First-principles data

| Crystal | Symmetry | Case | Functional | Remark | Result | measured |
|---|---|---|---|---|---|---|
| YBS3 | P2_1/c | T/K = 300 | DFT-r2SCAN | - | frequency below which heat is carried in 100 nm grains (50%) 57 cm-1; frequency below which heat is carried in 100 nm grains (90%) 151 cm-1 | - |
| Sr5(AsO4)3F | P6_3/m | CB electrons | r2SCAN+SOC | - | Seebeck coefficient at 900 K (doping 1e+18 per cm³) -539 μV/K; Seebeck coefficient at 900 K (doping 1e+19 per cm³) -342 μV/K; Seebeck coefficient at 900 K (doping 1e+20 per cm³) -161 μV/K | - |
| Bi3TaO7 | P-1 | - | DFT-r2SCAN | - | energy above hull 0.0 meV/atom; cohesive energy 5.07 eV/atom; density 9.30 g/cm³; formation energy with spin-orbit coupling -1.788 eV/atom | Bi3TaO7 (phase not stated): density = 9.327 g/cm³ (from XRD lattice parameters) |
| BiCu3Se4 | I-42m | - | DFT-r2SCAN | - | superconducting temperature at other mu star (0.10) 0.38 K; superconducting temperature at other mu star (0.16) 0.00 K | - |
| NbO(PO4) | Pna2_1 | hole transport | r2SCAN+SOC | - | highest power factor over relaxation time (300 K) 12 ×10¹⁰ W/(m K² s); highest power factor over relaxation time (600 K) 19 ×10¹⁰ W/(m K² s); highest power factor over relaxation time (900 K) 23 ×10¹⁰ W/(m K² s) | - |
| orthorhombic Ca3Mn2O7 | Cmc2_1 | - | r2SCAN+U | - | theoretical band gap 1.58 eV | band gap = 1.29 eV (polycrystal, 295 K, diffuse reflectance) |
| Y2CH2 | P-3m1 | - | DFT-r2SCAN | - | theoretical band gap 0.00 eV | - |
| BaSrMgAsP | Cmc21 | at 600 K | r2SCAN+rVV10 | - | cubic forces at classical thermal displacements percent of harmonic 25; four phonon percent of heat carrying phonons scattering 8; tunnelling percent of conductivity 9 | - |
| La2InSbO7 | Imma | - | DFT-r2SCAN | - | mean phonon frequency (La) 135 cm-1; mean phonon frequency (In) 172 cm-1; mean phonon frequency (Sb) 238 cm-1; mean phonon frequency (O) 407 cm-1 | - |
| Ca3Ga2P4 | C2/c | - | DFT-HSE06 | - | electronic permittivity 8.19; refractive index 2.86; birefringence 0.189; reflectance below the gap 0.232; electronic polarisability 33.8 Å³ per formula unit | - |
| Ba3MgSi2 | Ibam | T/K = 600 | DFT-r2SCAN | - | frequency below which heat is carried (50%) 32 cm-1; frequency below which heat is carried (90%) 78 cm-1 | - |
| CdGaON | Pca2_1 | - | DFT-r2SCAN | - | highest polar longitudinal frequency 704 cm-1 | - |
| BaAl(BO3)F2 | P63/m | holes | HSE06+SOC | The holes are so heavy that they may hop rather than move in bands, which the calculation assumes | Seebeck coefficient at 900 K (doping 1e+18 per cm³) 882 μV/K; Seebeck coefficient at 900 K (doping 1e+19 per cm³) 684 μV/K; Seebeck coefficient at 900 K (doping 1e+20 per cm³) 485 μV/K; Seebeck coefficient at 900 K (doping 1e+21 per cm³) 286 μV/K | - |
| Er4YAl15 | R-3m | - | DFT-r2SCAN | - | superconducting temperature at other mu star without 4f moments (0.10) 0.00 K; superconducting temperature at other mu star without 4f moments (0.16) 0.00 K | - |
| Cs4KLiFe2F12 | R-3m | - | r2SCAN+U | - | net moment 0.00 μB/atom | - |
| hexagonal Na3Sb | - | CB electrons | r2SCAN+SOC | - | Seebeck coefficient at 600 K (doping 1e+18 per cm³) -321 μV/K; Seebeck coefficient at 600 K (doping 1e+19 per cm³) -146 μV/K; Seebeck coefficient at 600 K (doping 1e+20 per cm³) -50 μV/K | - |
| YGeF7 | P2_1 | - | DFT-r2SCAN | - | spontaneous polarisation 1.2 μC/cm²; switching barrier upper bound 4.5 meV/atom; polar well depth upper bound 4.5 meV/atom; ideal switching field upper bound 77.2 MV/cm; non-polar reference's energy above the crystal 4.5 meV/atom | - |
| Hf3C2N | P-3m1 | - | DFT-r2SCAN | - | plasma energy 5.5 eV; root mean square Fermi speed 0.98 ×10⁶ m/s; coupling weighted logarithmic mean phonon energy 35 meV; coupling weighted root mean square phonon energy 51 meV; lambda times mean square phonon energy 730 meV²; phonon energy below which half of lambda lies 49 meV | - |
| ZnAuF5 | P-1 | - | DFT-r2SCAN | without LO-TO splitting | top optical phonon 588 cm-1 | - |
| InNbO4 | Pnc2 | - | DFT-HSE06 | - | electronic permittivity 4.53; refractive index 2.13; birefringence 0.116; reflectance below the gap 0.130; electronic polarisability 9.41 Å³ per formula unit | - |
| CuRhSnS4 | Imma | T/K = 600 | DFT-r2SCAN | - | lattice thermal conductivity (a) 3.6 W/(m K); lattice thermal conductivity (b) 3.3 W/(m K); lattice thermal conductivity (c) 3.4 W/(m K) | - |
| SrCa(O2)2 | C2 | - | DFT-r2SCAN | - | largest Pockels coefficient 0.81 pm/V; largest n3r 5.02 pm/V; largest n3r over the permittivity along the field 0.61 pm/V | - |
| 4H-AlN | P63mc | electrons | r2SCAN+SOC | - | Seebeck coefficient at 900 K (doping 1e+18 per cm³) -635 μV/K; Seebeck coefficient at 900 K (doping 1e+19 per cm³) -438 μV/K; Seebeck coefficient at 900 K (doping 1e+20 per cm³) -246 μV/K; Seebeck coefficient at 900 K (doping 1e+21 per cm³) -96 μV/K | - |
| Pb4SeBr6 | Imm2 | CB electrons | HSE06+SOC | - | highest power factor over relaxation time (300 K) 5.7 ×10¹⁰ W/(m K² s); highest power factor over relaxation time (600 K) 14 ×10¹⁰ W/(m K² s); highest power factor over relaxation time (900 K) 20 ×10¹⁰ W/(m K² s) | - |